First-principles data

formula; space group; system; method; result; observed
yttrium gallium garnet (Y₃Ga₅O₁₂); -; -; HSEsol; "isotropic shear modulus 94.2 GPa; isotropic modulus of elasticity E 242 GPa; Poisson's ratio of a randomly oriented polycrystal 0.283; second-order elastic constant C11 304 GPa; second-order elastic constant C12 126 GPa; second-order elastic constant C13 126 GPa"; shear modulus 92 GPa (garnet, single crystal, average from measured elastic constants, Brillouin scattering), Young's modulus 235 GPa (garnet, single crystal, average from measured elastic constants, Brillouin scattering), Poisson's ratio 0.28 (garnet, single crystal, average from measured elastic constants, Brillouin scattering), C11 287 GPa (single crystal), C12 117.3 GPa (garnet, single crystal, 300 K)
CuCd(SeO₃)₂; P2₁/c; -; LAK; calculated minimum direct band gap 2.11 eV; -
hexagonal Ti₅Si₃; -; -; MACE-MPA-0 (a learned potential that was trained on PBE), at its own relaxed structure and not DFT's; formation energy from the elements -0.78 eV atom⁻¹; formation enthalpy -138.5 kcal/mol, or -0.7507 eV/atom (298 K)
C1b MnNiSb; -; -; GGA-PBEsol; total magnetic moment per atom 1.33 μB per atom; saturation moment per atom 1.317 μB (half-Heusler, MgAgAs-type C1b, single crystal, 2 K, SQUID-VSM magnetometry)
cuprostibite (Cu₂Sb); -; -; PET-MAD (a learned potential that was trained on r2SCAN), at its own relaxed structure and not DFT's; mean atomic volume 16.1 A^3/atom; volume 16.28 Å³/atom (diffraction)
marshite (CuI); -; -; r²SCAN; cell parameter a 6.020 Å; a = 6.043 Å (sphalerite, 298 K)
Zn₃P₂S₈; P4̄n2; -; vdW-DF2; formation energy from the elements -0.51 eV atom⁻¹; -
Ba3Bi2TeO9; P-3c1; on the r2SCAN structure; HSE; calculated VBM–CBM gap 3.11 eV; -
Bi12GeO20; I23; -; DFT-LDA; calculated VBM–CBM gap 2.33 eV; optical gap 3.0 eV (approximate absorption edge)
dimorphite (As₄S₃); -; -; BEEF-vdW; mean atomic volume 34.1 A^3/atom; volume 26.28 Å³/atom (diffraction)
apatite Ca₅(PO₄)₃F; -; -; GGA-PBE; bulk modulus B 80 GPa; bulk modulus 94 GPa (fluorapatite, mineral, ultrasonic)
Pb₄V₂O₄(Se₂O₅)(SeO₃)₄; Fdd2; -; r2SCAN0; calculated minimum direct band gap 4.67 eV; -